| formula | space group | expt. | theory | remark | result |
|---|---|---|---|---|---|
| rhombohedral Ge6SnTe8 | R-3 | - | r2SCAN0 | - | theoretical E_gap 0.91 eV |
| tetragonal AuCd4 | I4/mmm | - | DFT-r2SCAN | doubtful: the cell is unstable against strain in DFT | elastic constant C11 42.03 GPa; elastic constant C12 82.61 GPa; elastic constant C13 58.44 GPa; elastic constant C33 71.27 GPa; elastic constant C44 -22.36 GPa |
| tetragonal Nb3MoRu2 | P4/mmm | - | DFT (LDA) | - | theoretical E_gap 0.00 eV |
| orthorhombic CuW3 | Immm | - | DFT-r2SCAN | - | density 16.90 g cm⁻³; mean nearest-neighbour (NN) spacing 2.662 Å; a 3.257 Å; unit-cell parameter b 4.347 Å; unit-cell edge length c 8.535 Å; avg. NN distance at the Cu site (14 neighbors) 2.880 Å |
| Sr5N2Se2 | C2/m | - | DFT-PBEsol | - | mean atomic volume 25.7 Å³/atom |
| tetragonal ScPtNiGe2 | I-4m2 | - | DFT-PBEsol | - | mean atomic volume 15.9 Å³/atom |
| trigonal ordered ZrSe1.2Te0.8 | P-3m1 | - | r2SCAN+rVV10 | - | density 5.758 g cm⁻³; mean nearest-neighbour (NN) spacing 2.762 Å; a 3.858 Å; unit-cell edge length c 32.22 Å; avg. NN distance at the Zr site (6 neighbors) 2.777 Å |
| trigonal ordered PbSe0.5Te0.5 | P3m1 | PbSe0.5Te0.5 (alloy, Fm-3m): band gap = 0.3 eV (300 K, optical gap) | optB88-vdW | - | theoretical Eg^dir 1.062 eV |